In experiments on HAlO2 (Pmn21), the bulk modulus is 162.9 GPa (single crystal, Brillouin scattering). delta-HAlO2 (Pmn21) was studied in PET-OMAD-S (machine-learned potential), where its B0 equals 173 GPa.